Computed values

Q: What does rev-vdW-DF2 give for the (111) MoZn₃ surface (Pm3̄m) (film thickness 6.6 Å)?
A: The workfunction is 4.60 eV.

Q: What does r2SCAN give for the (110) surface of TiTcCoSn (F-43m) (4.3 Å film) (remark: doubtful)?
A: The D(E) averaged from about 0.2 eV below to about 0.2 eV above EF is 0.697 states/eV per atom, the spin polarisation near the Fermi level is -37.44 % and the maximum spin magnetic moment on a single atom is 1.405 μ_B.

Q: What does PET-OMat-S (machine-learned potential) give for Ru on the Si site (RuSi) (site 1 of 3) in HP2-silicon(IV) sulfide (1 out of 12)?
A: The substitutional energy is 2.55 eV.

Task: estimate the LDA result for Bi substituting for Sn in UAu2Sn (R-3m) (1 in 8) (remark: doubtful: it includes the strain energy of another functional's geometry).
Answer: substitutional energy 0.55 eV

Q: What does r2SCAN give for a neutral Fe vacancy (VFe) in FeCoNi₂ (P3̄m1) (simulation box of 36 atoms)?
A: The D(E) averaged from about 0.4 eV below to about 0.4 eV above EF is 0.954 states/eV per atom, the spin polarisation near the Fermi level is -68.81 %, the total spin moment ms of the cell is 52.52 μ_B and the maximum spin magnetic moment on a single atom is 2.953 μ_B.

Task: estimate the PBEsol result for the (101) Sc₂HfIn₃ surface (P4/mmm) (film thickness 6.1 Å).
Answer: specific surface energy 1.46 J/m²

Q: What does PBEsol+DMFT give for a (100) film of Sr₂IrO₃ (about 7 Å thick, orientation given in the ordered crystal's axes, with cobalt in place of the outermost iridium)?
A: The theoretical band gap Eg is 0.00 eV.

Task: estimate the PBEsol result for Al substituting for Hg in Hg4ZnSeTe4 (I-4) (1 in 12).
Answer: theoretical HOMO-LUMO gap 0.000 eV

Q: What does LDA give for Co on the Ni site (CoNi) in HfNbNiSi₂ (C2/m) (1 out of 6)?
A: The D(E) averaged from about 0.4 eV below to about 0.4 eV above EF is 0.546 states/eV per atom.

Task: estimate the LAK result for Ta substituting for Ti in C40 TiSi2 (P6222) (11.1% Ta).
Answer: D(E) averaged from about 0.4 eV below to about 0.4 eV above EF 0.339 states/eV per atom

Task: estimate the r²SCAN+SOC result for La₂AgCu₃Al₄ (P4̄m2).
Answer: D(E) averaged from about 0.4 eV below to about 0.4 eV above EF 0.586 states/eV per atom

Q: What does r2SCAN give for Ru on the In site (RuIn) (site 1 of 2) in indium monoantimonide-IV (Cmcm) (1 out of 12) (remark: doubtful)?
A: The D(E) averaged from about 0.4 eV below to about 0.4 eV above EF is 0.429 states/eV per atom.

Q: What does HSE03 give for CuMoO₄ (cupric molybdate) (Cmcm)?
A: The CBM effective mass is 3.35 m0.

Q: What does r2SCAN give for Y₂Sc₆Sb₇As (Imm2)?
A: The mean atomic volume is 26.0 Å³/atom.

Experiment gives CdSe (P63mc) a Poisson's ratio of 0.38 (polycrystal, 295 K, from pulse-echo speeds of sound).
Q: What does Stillinger-Weber (force field) give for CdSe (cadmium(II) selenide) (P4₂/mnm)?
A: The elastic modulus C44 is 24.73 GPa and the ν_VRH is 0.299.

Q: What does HSE06 give for the (001) surface plane of CaV₂O₆ (calcium metavanadate) (C2/c) (film thickness 5.6 Å)?
A: The E_vac − E_CBM is 4.89 eV.

Q: What does r2SCAN give for BaO4 (C2/c)?
A: The enthalpy of formation is -1.11 eV atom⁻¹.

Q: What does HSE06 give for Ga on the Zn site (GaZn) in Sr₃Cu₂Zn₂Sb₄ (P3̄m1) (1 out of 6)?
A: The theoretical HOMO-LUMO gap is 0.000 eV.

Q: What does RPA@r²SCAN give for K₂TaNbO₆ (Imm2)?
A: The formation energy referenced to the Amm2 phases of KNbO₃ and KTaO₃ is -0.041 meV/atom.

Task: estimate the r²SCAN+rVV10 result for Ge on the Si site (GeSi) (next to 6 Fe, 1 Ir and 6 Si) in Fe₃IrSi₄ (R3) (1 out of 16) (remark: doubtful: the cells may differ in a second way, such as a distortion that only some of them made, so their differences needn't come from the stated change).
Answer: maximum spin magnetic moment on a single atom 1.563 μ_B

Q: What does EV93 give for Fe₂Pt₄Pd₃ (C2/m)?
A: The magnetic moment per atom is 0.93 μB per atom.

Task: estimate the r²SCAN+D3(BJ) result for a sheet of SbVS4 (P2/m) (2 layers).
Answer: energy of cleavage 0.34 J/m²

Task: estimate the LDA result for Ni substituting for Cu in V3Cu2 (I4/mmm) (1 in 10).
Answer: D(E) averaged from about 0.4 eV below to about 0.4 eV above EF 0.826 states/eV per atom

Q: What does r2SCAN give for Sr₂Mg₃CdSb₂Bi₂ (Cm)?
A: The average distance between Mg and its 4 nearest neighbours is 2.915 Å and the average distance between Cd and its 4 nearest neighbours is 2.942 Å.